According to DFT-PBEsol, HfTa$_{3}$C$_{2}$ in P6$_{3}$/mmc has an E$_{form}$ of -0.5 eV/atom.
According to DFT-PBE, PbLu$_{3}$S$_{4}$ in Pm$\bar{3}$m (keeping the Lu$_{3}$ScS$_{4}$ lattice) has a DOS within ~0.2 eV of E$_{F}$ of 0.369 states/eV per atom.
At the DFT-PBEsol level, Ag$_{3}$SBr (silver sulfobromide) in Fmm2 shows an E$_{form}$ of -0.2 eV/atom.
According to DFT-PBEsol, V$_{4}$BiNaO$_{12}$ in P$\bar{1}$ (at 5 GPa) has a mean atomic volume of 12 Å³ per atom.
According to DFT-PBEsol, m-zirconium(IV) oxide (uniaxial strain ∥ [001]: -1%) has a mean atomic volume of 12 Å³ per atom. In experiments on unstrained ZrO2 (P21/c), the volume is 11.88 Å³/atom (diffraction).
According to DFT-r2SCAN, RbAu4Tl6 in P-6m2 has an E$_{form}$ of -0.1 eV/atom.
According to DFT-PBEsol, MoTiBa$_{2}$O$_{6}$ in Fm$\bar{3}$m has an incompressibility of 186 GPa.
At the DFT-PBE level, a sheet of PtAsF (+0.75% uniaxial strain in its plane, at right angles to a shortest lattice vector) shows a calculated minimum direct energy gap of 2.099 eV.
At the AM05 level, GaMn$_{2}$Si in Pmn2$_{1}$ (spins antiparallel between neighbouring (100) planes) shows a calculated bandgap of 0.0 eV.
At the r2SCAN+rVV10 level, ZrHfCN in R3m (-2.25% (0001) biaxial strain) shows a DOS within ~0.2 eV of E$_{F}$ of 0.229 states/eV per atom and an average v$_{F}$ of 8.851 10⁵ m/s.
At the DFT (LDA) level, NaBiO$_{3}$ (sodium metabismuthate) in C2/m (remark: doubtful) shows a direction-averaged hole mass m$_{h}$ (harmonic mean) of 4.660 m0.
At the DFT-PBEsol level, a sheet of Sn2PtSSe5 (+4.5% biaxial strain in its plane) shows a strain energy E$_{s}$ of 40.25 meV per atom and a mean in-plane 2D stress (positive = tensile) of 3.276 N/m.
At the r2SCAN+D4 level, GaAlN2 in P3m1 (+3% biaxial strain in the (0001) plane) shows a calculated bandgap of 3.0 eV.
At the DFT-r2SCAN level, In$_{3}$Au in P4$_{2}$/mnm shows a DOS within ~0.4 eV of E$_{F}$ of 0.390 states/eV per atom.
According to DFT-PBEsol, cubic lanthanum gallium oxide has a calculated bandgap of 3.3 eV. Measurements on LaGaO3 (orthorhombic perovskite, Pnma) find a band gap of 4.4 eV.
At the PBE+D3(BJ) level, ordered Ge$_{0.25}$Sn$_{0.75}$S$_{1.25}$Se$_{0.75}$ in Pm shows a calculated minimum direct energy gap of 0.559 eV.
At the DFT-PBEsol level, NiMn$_{3}$ in Pm$\bar{3}$m (remark: doubtful) shows a lowest Γ-point phonon frequency excluding acoustic modes (imaginary reported as negative) of 60.30 1/cm.
According to revTPSS, α-cesium monoantimonide (remark: doubtful: it includes the strain energy of another functional's geometry) has an E$_{form}$ of -0.5 eV/atom.
According to DFT-PBEsol, Al$_{8}$Cu$_{2}$Ni$_{5}$Ru in Cmmm has a mean atomic volume of 12 Å³ per atom.
According to r2SCAN+D3(BJ), InSbSe$_{3}$ in R3m (remark: without LO-TO splitting) has a highest optical phonon frequency at Γ of 211 1/cm.
According to PET-OMat-S (machine-learned potential), Ga$_{5}$N$_{2}$Sb$_{3}$ in Imm2 (at 3 GPa) has a mean atomic volume of 19 Å³ per atom.
According to PET-OMAD-S (machine-learned potential), a sheet of WNbS$_{4}$ (uniaxially strained in-plane by +2%, normal to a shortest lattice vector, remaining dimensions unchanged) has a strain energy E$_{s}$ of 3.866 meV per atom and a 2D uniaxial stress σ (positive in tension) of 2.035 N/m.
At the mBJ level, In$_{3}$PAs$_{2}$ in I$\bar{4}$m2 shows an electron effective mass m* of 0.05 m0.
At the GFN1-xTB (tight binding) level, WSSe in P$\bar{6}$m2 (-2.4% (0001) biaxial strain) shows a strain energy E$_{s}$ of 14.96 meV per atom and an avg. in-plane stress (+ = tension) of -5.826 GPa.